Simulation summary

BEEF-vdW run on LaOs2In2B [P4/mmm] finished: volume = 19.2 Å³/atom
r2SCAN meta-GGA run on SrMg3PbN4 [P-1], P1 order with 27% unlike pairs finished: volume = 14.5 Å³/atom
r2SCAN+D3(BJ) run on Sn3Zr2SSe9 [P3m1], -1.5% uniaxial strain along [11-20] finished: volume = 25.4 Å³/atom
r2SCAN meta-GGA run on KCdFBrCl [Cm] finished: volume = 26.1 Å³/atom
r2SCAN meta-GGA run on Ta5Se4 [I4/m] finished: volume = 18.5 Å³/atom
HSE06 hybrid DFT run on NpPd2Ge2 [I4/mmm] finished: volume = 18.8 Å³/atom
PET-MAD-S 1.6 (machine-learned potential) run on HfTi2Ga4 [Immm], at 4 GPa (remark: doubtful: it relaxed to a cell whose proportions differ from the given one's by over 8%) finished: volume = 16.1 Å³/atom
DFT (PBEsol) run on La2MnZnAs2S2 [P-4m2] finished: volume = 22.0 Å³/atom
SG4 run on pyrite-type PdSe2, at 6 GPa finished: volume = 18.2 Å³/atom [measured: PdSe2 (Pbca) at ambient pressure: volume = 21.20 Å³/atom (diffraction)]
r2SCAN meta-GGA run on Ru7In3 [C2/m] finished: volume = 15.4 Å³/atom
DFT (PBEsol) run on Co2Cu2NiAl5 [P-1] finished: volume = 12.0 Å³/atom
r2SCAN meta-GGA run on BeSnPSb [Cc] finished: volume = 23.7 Å³/atom
DFT (PBEsol) run on V5Cr4 [I4/mmm] finished: volume = 12.0 Å³/atom
r2SCAN meta-GGA run on MgLaNi2Al2 [P-3m1] finished: volume = 18.4 Å³/atom
r2SCAN meta-GGA run on TaNb2Si6 [C222] finished: volume = 14.5 Å³/atom
DFT (PBEsol) run on WInO4 [Cmmm], -2% uniaxial strain along [010] finished: volume = 12.0 Å³/atom
r2SCAN meta-GGA run on In3S4 [Cmmm], -3% uniaxial strain along [010] finished: volume = 22.4 Å³/atom [measured: unstrained In3S4 (Fd-3m): volume = 22.02 Å³/atom (diffraction)]
DFT (PBEsol) run on SnGa4Te7 [Pc] finished: volume = 32.8 Å³/atom
r2SCAN meta-GGA run on GaAl4N2As3 [I-4m2] finished: volume = 16.8 Å³/atom
DFT (PBEsol) run on La2YCu3O6 [C2/m] finished: volume = 16.8 Å³/atom
DFT (PBEsol) run on PbGe3C2 [P3m1], -1.5% biaxial strain in the (11-20) plane finished: volume = 17.3 Å³/atom
DFT (PBEsol) run on YNiIn5 [P4/mmm] finished: volume = 21.7 Å³/atom
HSE06 hybrid DFT run on Ca2Ta2O7 [Fd-3m], +1% uniaxial strain along [110] finished: volume = 13.0 Å³/atom [measured: unstrained Ca2Ta2O7 (Fd-3m): volume = 12.67 Å³/atom (diffraction)]
PET-OMat-S (machine-learned potential) run on RbKCuP [P21/m] finished: volume = 28.4 Å³/atom